Simulation summary

We ran GGA-PBEsol on HgPb<sub>5</sub>Se<sub>6</sub> in C2/m, #12 and found that its V/N is 27.5 Å³/atom.
We ran HSE06 on PbMgBa in P4/nmm, #129 and found that its V/N is 34.2 Å³/atom.
We ran EAM (force field) on NiAlMo<sub>8</sub>Ti<sub>2</sub> in P-1, #2 (pressurized to 6 GPa) and found that its V/N is 15.2 Å³/atom.
When phosphorus pentaiodide (PI<sub>5</sub>) in P4/nmm, #129 (pressurized to 8 GPa) is calculated with rev-vdW-DF2, the V/N is 30.8 Å³/atom.
When Zr3TiC2In2 in P3m1 is calculated with r²SCAN, the V/N is 17.6 Å³/atom.
We ran LDA on WNbGe<sub>2</sub>Si<sub>2</sub> in C2/m, #12 (+0.8% equibiaxial strain in (001)) and found that its V/N is 14.6 Å³/atom.
We ran GGA-PBEsol on Hf<sub>2</sub>FeKO<sub>6</sub> in Amm2, #38 (remark: not the ground state) and found that its V/N is 13.6 Å³/atom.
We ran GGA-PBEsol on Au<sub>7</sub>PdCu in P-31c, #163 and found that its V/N is 16.4 Å³/atom.
We ran HSEsol on Cu<sub>2</sub>Lu<sub>2</sub>S<sub>5</sub> in P4<sub>2</sub>/m, #84 and found that its V/N is 19.0 Å³/atom.
We ran GGA-PBEsol on Pt<sub>9</sub>MnHf<sub>2</sub> in P4/mmm, #123 (non-spin-polarized) and found that its V/N is 15.3 Å³/atom.
When 1T-HfSe2 in P-3m1 (+1.5% uniaxial strain along [1-100]) is calculated with LDA, the V/N is 23.2 Å³/atom.
We ran PET-OMat-S (machine-learned potential) on Al<sub>2</sub>NP in R3m, #160 (pressurized to 4 GPa) and found that its V/N is 14.7 Å³/atom.
We ran HSE06+D3(BJ) on C7H3F2N in P21/m (at 4 GPa) and found that its V/N is 9.5 Å³/atom. In the lab, C7H3F2N (P21/m) at ambient pressure shows a volume of 11.80 Å³/atom (172 K, diffraction).
When CdSr<sub>2</sub>O<sub>2</sub>I<sub>2</sub> in C2/m, #12 is calculated with GGA-PBEsol, the V/N is 25.2 Å³/atom.
We ran HSE06 on Ni3Bi in I4/mmm (remark: doubtful: it relaxed to a cell whose proportions differ from the given one's by over 8%) and found that its V/N is 13.4 Å³/atom.
We ran PET-OMat-S (machine-learned potential) on In<sub>5</sub>CuPd<sub>4</sub> in P3m1, #156 and found that its V/N is 19.1 Å³/atom.
We ran r2SCAN+rVV10 on ordered MoReS<sub>1.5</sub>Te<sub>2.5</sub> in P3m1, #156 (pressurized to 2 GPa) and found that its V/N is 21.5 Å³/atom.
We ran GGA-PBEsol on baddeleyite-type hafnium oxide (-2.25% equibiaxial strain in (001)) and found that its V/N is 11.0 Å³/atom. Experiment gives unstrained HfO2 (P21/c) a volume of 11.53 Å³/atom (diffraction).
When ZnCuPt<sub>2</sub> in Pmmm, #47 is calculated with PET-OMAD-S (machine-learned potential), the V/N is 13.6 Å³/atom.
When Ag<sub>4</sub>Au<sub>4</sub>Si in I4/mmm, #139 is calculated with r²SCAN, the V/N is 17.1 Å³/atom.
We ran HSE06 on K2Ti4O9 in C2/m (at 4 GPa) and found that its V/N is 12.7 Å³/atom.
When CrCu<sub>2</sub>SiSe<sub>4</sub> in Pmn2<sub>1</sub>, #31 (+1.2% equibiaxial strain in (100)) is calculated with GGA-PBEsol, the V/N is 21.2 Å³/atom.
When Ru<sub>2</sub>Fe in P2<sub>1</sub>/m, #11 is calculated with GGA-PBEsol, the V/N is 12.5 Å³/atom.
We ran r2SCAN+rVV10 on Ni3P2 in P-4m2 (+3% uniaxial strain along [100]) and found that its V/N is 12.0 Å³/atom.